DFT results

r²SCAN predicts that L12 Ir3Ti has an atomic volume of 14.3 A^3/atom. In experiments on it, the volume is 14.36 Å³/atom (diffraction).